First-principles data

HSEsol gives ordered Sn₀.₁₂₅Si₀.₃₇₅Ge₀.₅ (space group P4̄3m) a computed band gap of 0.69 eV.

HSE06@PBE predicts that cubic perovskite CsCdF3 (space group Pm-3m) has a computed band gap of 5.26 eV.

DFT-r2SCAN gives the ScAuSi (112̄0) surface (space group P6̄m2) (4.2 Å thick film) a computed band gap of 0.00 eV.

HSE06@PBE predicts that ordered In₀.₅Ga₀.₅Se (space group P6₃mc) has a computed band gap of 1.08 eV.

DFT-HSE06 predicts that a sheet of As2Se3 (space group P21/c) (2 layers) has a computed band gap of 1.81 eV. In the lab, bulk As2Se3 (P21/c) shows a band gap of 1.8 eV.

DFT-HSE06 predicts that the B₂AsSb (112̄0) surface (space group R3m) (5.3 Å thick film) has a computed band gap of 0.00 eV.

DFT (LDA) gives W₂MoS₃Se₃ (space group Cm) a computed band gap of 0.76 eV.

r²SCAN+D3(BJ) gives 2H-LaBr₂ a computed band gap of 0.00 eV.

SCAN gives zinc-blende AlAs (space group F-43m) a computed band gap of 1.75 eV. Measurements on AlAs (F-43m) find a band gap of 2.15 eV (300 K).

PBE+D3 predicts that the cubic InP (110) surface (space group F4̄3m) (8.4 Å thick film) has a computed band gap of 1.20 eV. In experiments on bulk InP (zinc-blende, F-43m), the band gap is 1.29 eV.

DFT-PBEsol predicts that the L12 ScIn₃ (111) surface (space group Pm3̄m) (5.1 Å thick film) has a computed band gap of 0.00 eV.

PBE0 predicts that cubic InN has a computed band gap of 1.06 eV. In experiments on it, the band gap is 0.61 eV (zincblende, direct).

DFT-r2SCAN predicts that ordered CdSe₀.₂₅S₀.₇₅ (space group P4̄3m) has a computed band gap of 1.36 eV.

HSE06@PBE predicts that the tetragonal GeO₂ (110) surface (6.3 Å thick film) has a computed band gap of 3.58 eV. When bulk GeO2 (rutile, P42/mnm) is measured, the band gap is 4.68 eV (10 K, optical absorption).

DFT-PBEsol predicts that the rutile TiO₂ (100) surface (space group P4₂/mnm) (13.9 Å thick film) has a computed band gap of 2.18 eV. Experiment gives bulk TiO2 (rutile, P42/mnm) a band gap of 3.1 eV (bulk).

HSE06@PBE predicts that a sheet of BaSnF4 (space group P4/nmm) (1 layer) has a computed band gap of 5.16 eV.

GLLB-SC predicts that the ordered Ge₀.₅Sn₀.₅O₂ (010) surface (space group Cmmm) (9.8 Å thick film) has a computed band gap of 2.78 eV.

HSE06@PBE predicts that SnSSe (space group Pm) has a computed band gap of 1.41 eV. When SnSSe (alloy, P-3m1) is measured, the band gap is 1.59 eV (nanostructure, diffuse reflectance).

HSE06@PBE predicts that the KMgAs (100) surface (space group P4/nmm) (11.4 Å thick film) has a computed band gap of 1.42 eV.

DFT (LDA) gives Cu2Ag3Al (space group P2/m) a computed band gap of 0.00 eV.

DFT-PBE gives CeZrO2S2 (space group R3m) a computed band gap of 0.69 eV.

HSE06+D3(BJ)-ATM predicts that MgCdZnO₃ (space group P3m1) has a computed band gap of 2.71 eV.

DFT-PBEsol predicts that the ordered Sn₀.₅Si₀.₅O₂ (100) surface (space group I4̄) (10.5 Å thick film) has a computed band gap of 2.61 eV.

revTPSS gives an isolated sheet of ordered GaSe₀.₇₅S₀.₂₅ (space group Cm) (number of layers: 1) a computed band gap of 2.27 eV.

BLYP predicts that the NiH (001) surface (space group Fm3̄m) (11.2 Å thick film) has a computed band gap of 0.00 eV.

WC gives the (11-20) surface of InAlO3 (space group R3m) (4.9 Å film) a computed band gap of 1.18 eV.

HSE06@PBE predicts that the (100) surface of GeSi5 (space group I-4m2) (3.9 Å film, hydrogen-capped) has a computed band gap of 2.89 eV.

vdW-DF-cx predicts that ordered SnS₀.₅Se₀.₅ (space group P2₁/m) has a computed band gap of 0.70 eV.

DFT (LDA) gives the HInO₂ (100) surface (space group Pmn2₁) (8.1 Å thick film) a computed band gap of 1.65 eV. Measurements on HInO2 (Pmn21) find an optical gap of 3.7 eV (at an unstated temperature, by diffuse reflectance, on a powder).

PW91 gives the In₃PAs₂ (010) surface (space group Imm2) (19.2 Å thick film) a computed band gap of 0.58 eV. Experimentally, bulk In3PAs2 (alloy, F-43m) has a band gap of 0.7 eV (0 K, transmission edge and photoluminescence).

revPBE gives ordered Ba₀.₅Sr₀.₅Hf₀.₅Zr₀.₅O₃ (space group Pmmm) a computed band gap of 3.45 eV.

DFT-r2SCAN predicts that RuSeTe (space group Pmn2₁) has a computed band gap of 0.72 eV.